When Zn2InAl3O8 [Cm, No. 8] is calculated with SevenNet-0 (machine-learned potential) (remark: without LO-TO splitting), the top zone-centre optical mode is 674 1/cm.
We ran GFN1-xTB (tight binding) on dhcp Pd [P63/mmc, No. 194] (+1% biaxial strain in the (0001) plane) (remark: without LO-TO splitting) and found that its top zone-centre optical mode is 192 1/cm.
We ran DFT (PBE) on a 2D slab of SnO (-1% biaxial strain in its plane) (remark: doubtful: the differences between the cells may be largely numerical noise or rounding; without LO-TO splitting) and found that its top zone-centre optical mode is 552 1/cm.
We ran PET-OMAD-S (machine-learned potential) on InGa2P2As [I-4m2, No. 119] (remark: without LO-TO splitting) and found that its top zone-centre optical mode is 338 1/cm.
We ran DFT (PBE) on C [Fd-3m, No. 227] (remark: without LO-TO splitting) and found that its top zone-centre optical mode is 1291 1/cm. Experiment gives it a highest zone-centre phonon of 1332.3 cm⁻¹ (diamond, triply degenerate, only first-order mode, Raman).
We ran DFT (PBE) on TiW [Pm-3m, No. 221] (+2.4% uniaxial strain along [111], other dimensions held) (remark: without LO-TO splitting) and found that its top zone-centre optical mode is 231 1/cm.
We ran SevenNet-l3i5+D3(BJ) (machine-learned potential) on BiSbO4 [Cmmm, No. 65] (at 12 GPa) (remark: without LO-TO splitting) and found that its top zone-centre optical mode is 750 1/cm. Measurements on BiSbO4 (C2/c) at ambient pressure find a highest zone-centre phonon of 783 cm⁻¹ (powder, Raman).
We ran PET-OMat-S (machine-learned potential) on HgZnTe2 [P-4m2] (+1.5% biaxial strain in the (110) plane) (remark: without LO-TO splitting) and found that its top zone-centre optical mode is 156 1/cm.
We ran MACE-MPA-0 (machine-learned potential) on HfZrTi2O8 [P422, No. 89] (remark: without LO-TO splitting) and found that its top zone-centre optical mode is 716 1/cm.
When GeTi3O8 [C222] (on the lattice of HfTi3O8) is calculated with DFT (PBEsol) (remark: without LO-TO splitting), the top zone-centre optical mode is 732 1/cm.
When Cu2Ga2S3Se [C2, No. 5] is calculated with vdW-DF-C09 (remark: without LO-TO splitting), the top zone-centre optical mode is 347 1/cm.
We ran DFT (PBEsol) on MgAg6Cl8 [Fm-3m, No. 225] (remark: without LO-TO splitting) and found that its top zone-centre optical mode is 261 1/cm.
When GeZrO4 [P-4m2, No. 115] is calculated with TPSS (remark: without LO-TO splitting), the top zone-centre optical mode is 699 1/cm. In experiments on GeZrO4 (I41/a), the highest zone-centre phonon is 802 cm⁻¹ (powder, Raman spectroscopy).
When InAlAsSb [Pmm2, No. 25] is calculated with PBE+D3(BJ) (remark: without LO-TO splitting), the top zone-centre optical mode is 329 1/cm.
When Na4Au2SbAs [Amm2, No. 38] is calculated with PET-MAD-S 1.6 (machine-learned potential) (remark: without LO-TO splitting), the top zone-centre optical mode is 211 1/cm.
We ran DFT (PBE) on Ge2AlTaO6 [P4/mmm] (remark: without LO-TO splitting) and found that its top zone-centre optical mode is 775 1/cm.
We ran PET-OMat-S (machine-learned potential) on HfO2 [P42/mnm, No. 136] (on the lattice of TiO2) (remark: without LO-TO splitting) and found that its top zone-centre optical mode is 989 1/cm. Measurements on unstrained HfO2 (P21/c) find a highest zone-centre phonon of 773 cm⁻¹ (Raman scattering).
When HgCdSb [F-43m, No. 216] (on the lattice of AgCdSb) is calculated with PET-OMat-S (machine-learned potential) (remark: without LO-TO splitting), the top zone-centre optical mode is 124 1/cm.
We ran Stillinger-Weber (force field) on Hg2SSe [P3m1] (-1.2% biaxial strain in the (0001) plane) (remark: without LO-TO splitting) and found that its top zone-centre optical mode is 342 1/cm.
When B2 HfRu [Pm-3m] is calculated with SevenNet-0 (machine-learned potential) (remark: without LO-TO splitting), the top zone-centre optical mode is 72 1/cm.
We ran RPBE on rutile SnO2 [P42/mnm] (-3% biaxial strain in the (001) plane) (remark: without LO-TO splitting) and found that its top zone-centre optical mode is 749 1/cm. As measured, unstrained SnO2 (rutile, P42/mnm) has a highest zone-centre phonon of 776 cm⁻¹ (B2g Raman).
We ran DFT (PBE) on ordered AlP0.75As0.25 [Amm2, No. 38] (on the lattice of Al4P3Sb) (remark: without LO-TO splitting) and found that its top zone-centre optical mode is 383 1/cm.
When SrHgPBr [Pmm2, No. 25] is calculated with PET-OMAD-S+D3(BJ) (machine-learned potential) (remark: without LO-TO splitting), the top zone-centre optical mode is 344 1/cm.
We ran DFT (PBE) on NbN [Fm-3m] (remark: without LO-TO splitting) and found that its top zone-centre optical mode is 378 1/cm.
We ran DFT-LDA on Mg3S2Se [P-3m1] (+1% biaxial strain in the (11-20) plane) (remark: without LO-TO splitting) and found that its top zone-centre optical mode is 368 1/cm.
When HfMoCN [P3m1, No. 156] is calculated with PET-OMat-S (machine-learned potential) (remark: without LO-TO splitting), the top zone-centre optical mode is 728 1/cm.
We ran DFT (PBEsol) on TiN (remark: without LO-TO splitting) and found that its top zone-centre optical mode is 536 1/cm.
When AgBSn [P63/mmc, No. 194] is calculated with PET-OMAD-S (machine-learned potential) (remark: without LO-TO splitting), the top zone-centre optical mode is 566 1/cm.
When rock-salt CrN is calculated with DFT (PBEsol) (remark: not the ground state; without LO-TO splitting), the top zone-centre optical mode is 286 1/cm. In the lab, CrN (Fm-3m) shows a highest zone-centre phonon of 403 cm⁻¹ (film, 300 K, far-infrared ellipsometry).
When α-quartz GeO2 (+1% biaxial strain in the (0001) plane) is calculated with DFT (PBEsol) (remark: without LO-TO splitting), the top zone-centre optical mode is 904 1/cm. In the lab, unstrained GeO2 (P3121) shows a highest zone-centre phonon of 960 cm⁻¹ (Raman).
We ran PET-OMAD-S (machine-learned potential) on ordered Cd0.5Mg0.5Te [P3m1, No. 156] (remark: without LO-TO splitting) and found that its top zone-centre optical mode is 243 1/cm.
We ran PET-OMat-S (machine-learned potential) on VMoC [I-4m2, No. 119] (remark: without LO-TO splitting) and found that its top zone-centre optical mode is 767 1/cm.